Simulation summary

[PBEsol] Y₆Sb₂As₃Te [P-1], point defect W_{Sb}, 1/6 substitution: lattice parameter along the a axis = 4.120 Å, unit-cell edge length b = 8.461 Å, c-axis lattice parameter = 9.441 Å, ΔV_atom/V_atom = -1.117 %
[HSE06] Ba3W2O9 [R-3c]: formation enthalpy = -2.70 eV per atom
[HSE06] KCdAs [P4/nmm], (100) surface, 6.8 Å film: computed bandgap = 0.80 eV
[LDA] AgInTe2 [I-42d], Mo substituting for Ag, 25% Mo (remark: doubtful): total magnetic moment per cell = 0.171 μB, largest on-site spin moment = 0.101 μB
[HISS] Sn₃S₄Se₂ [R3], atomically thin sheet, thickness of 2 layers (remark: doubtful): CBM depth below vacuum = 4.88 eV
[PBEsol] MgGa2SnN4 [Pm], neutral Ga vacancy (site 2 of 2), 32-atom cell: total magnetic moment per cell = 3 μB, largest on-site spin moment = 0.590 μB
[WC] HfPdCu [P4/mmm]: computed bandgap = 0.00 eV
[SCAN+rVV10] BaAuAgGe₂ [I-4m2], point defect Auᵢ×, vs. pure elements, 25 atoms/cell (remark: doubtful: it includes the strain energy of another functional's geometry): E_form = 1.28 eV
[PBEsol] Pd₂AgCuIn(11-20) slab [R3m], 8.7 Å thick film (remark: doubtful: the cells may differ in a second way, such as a distortion that only some of them made, so their differences needn't come from the stated change): D(E) averaged from about 0.2 eV below to about 0.2 eV above E_F = 0.449 states/eV per atom
[LDA] ZnSeO3 [Pnma], P substituting for O (1-fold site), 8.33% P: total magnetic moment per cell = 1 μB, largest on-site spin moment = 0.308 μB
[LDA] cubic strontium titanium trioxide: volume = 11.5 Å³ per atom [experiment: volume = 11.91 Å³/atom (diffraction)]
[HSE06] Heusler ScPd₂In(110) slab, 4.6 Å thick film: D(E) averaged from about 0.2 eV below to about 0.2 eV above E_F = 0.412 states/eV per atom